{"compound": "beta-lead(II) fluoride", "method": "PBE0", "static εr": 39.4, "observed": "static permittivity = 29 (fluorite, single crystal, 298 K)"}
{"compound": "neodymium ditelluride", "space_group": "No. 129", "method": "rVV10", "unit-cell parameter a [Å]": 4.581, "c lattice constant [Å]": 9.202, "observed": "a = 4.413, c = 9.026 Å (diffraction)"}
{"compound": "iron orthotitanate", "space_group": "No. 74", "method": "vdW-DF3-opt2", "average volume per atom [Å³/atom]": 10.5, "observed": "Fe2TiO4 (Fd-3m): volume = 11.14 Å³/atom (diffraction)"}
{"compound": "cesium silver bismuth bromide", "space_group": "No. 225", "method": "DFT (PBEsol)", "single-crystal elastic constant C33 [GPa]": 45.6, "single-crystal elastic constant C44 [GPa]": 7.2, "single-crystal elastic constant C66 [GPa]": 7.2, "observed": "C44 = 10.1 GPa (single crystal, 293 K, Brillouin light scattering)"}
{"compound": "rock-salt lanthanum monotelluride", "space_group": "No. 225", "method": "vdW-DF2", "unit-cell parameter a [Å]": 6.687, "observed": "a = 6.41 Å (rock-salt)"}
{"compound": "Ni2TiAl", "space_group": "Fm-3m", "method": "r2SCAN-L", "μ_spin(Ni) [Bohr magnetons]": 0.00}
{"compound": "cubic boron arsenide", "space_group": "No. 216", "method": "HSE06 hybrid DFT", "unit-cell parameter a [Å]": 4.771, "observed": "a = 4.77 Å (zincblende)"}
{"compound": "skutterudite cobalt triarsenide", "space_group": "No. 204", "method": "DFT-LDA", "unit-cell parameter a [Å]": 8.089, "observed": "a = 8.208 Å (D0_2)"}
{"compound": "orthorhombic ZnSb", "space_group": "Pbca", "method": "revPBE+D3", "shear modulus of a randomly oriented polycrystal [GPa]": 30.7, "tensile modulus (isotropic) [GPa]": 78.5, "isotropic Poisson ratio ν": 0.279, "single-crystal elastic constant C11 [GPa]": 98.3, "single-crystal elastic constant C12 [GPa]": 36.8, "single-crystal elastic constant C13 [GPa]": 37.6, "observed": "shear modulus = 32.2 GPa (at 300 K, from ultrasonic elastic constants), Young's modulus = 80.6 GPa (single crystal, 300 K, Hill average of ultrasonic elastic constants), Poisson's ratio = 0.253 (single crystal, 300 K, Hill average of ultrasonic elastic constants)"}
{"compound": "CaFeSi₂O₆ hedenbergite", "method": "PBE+U, Reuss's bound, as under hydrostatic pressure", "bulk elastic modulus [GPa]": 88, "observed": "bulk modulus = 118 GPa (single crystal, single-crystal X-ray P-V data to 9.97 GPa)"}
{"compound": "PbVO₃Cl", "space_group": "No. 62", "method": "PBE+D3", "unit-cell parameter a [Å]": 10.123, "lattice parameter b [Å]": 5.278, "c lattice constant [Å]": 7.216, "observed": "a = 10.058, b = 5.289, c = 7.187 Å (single crystal, 298 K, single-crystal X-ray diffraction, on the paper's own axes)"}
{"compound": "zircon-type gadolinium vanadate", "method": "HSE06 hybrid DFT", "formation energy [eV per atom]": -3.11}
{"compound": "AlB2-type scandium diboride", "method": "rev-vdW-DF2", "single-crystal elastic constant C33 [GPa]": 379, "single-crystal elastic constant C44 [GPa]": 188, "single-crystal elastic constant C66 [GPa]": 225}
{"compound": "TaMn2", "space_group": "P63/mmc", "method": "AM05", "average volume per atom [Å³/atom]": 12.6, "observed": "volume = 13.26 Å³/atom (diffraction)"}
{"compound": "211 MAX phase vanadium aluminum carbide", "method": "rVV10", "remark": "the same as without the splitting, since it is a metal in rVV10", "highest zone-centre mode frequency (LO/TO splitting included) [1/cm]": 679}
{"compound": "Bi2MnTe4", "space_group": "R-3m", "method": "BLYP", "remark": "it relaxed far from the starting structure", "μ_spin(Mn) [Bohr magnetons]": 4.31, "observed": "ordered moment = 4.04 μB (for Mn, 10 K, neutron powder diffraction)"}